* TaRe3 (Pm-3n): DFT-PBE volume 16.0 Å³/atom
* Fe2CrO6 (I212121): DFT-PBE volume 30.8 Å³/atom
* InSb2S4Cl (C2/m): r2SCAN+rVV10 volume 24.3 Å³/atom [measured: volume 24.32 Å³/atom (293 K, diffraction)]
* LiNbO2 (lithium niobite) (P-6m2): DFT-r2SCAN volume 9.8 Å³/atom [measured: LiNbO2 (P63/mmc): volume 9.66 Å³/atom (diffraction)]
* CuZn3BS5 (P1): HSEsol volume 17.0 Å³/atom
* FeNi3Al2 (P-3m1): DFT-r2SCAN volume 11.6 Å³/atom
* Sr(IO3)2 (P-3): r2SCAN+rVV10 volume 15.9 Å³/atom [measured: Sr(IO3)2 (P-1): volume 16.06 Å³/atom (296 K, diffraction)]
* MnNiCuGe (F-43m): DFT-r2SCAN volume 12.5 Å³/atom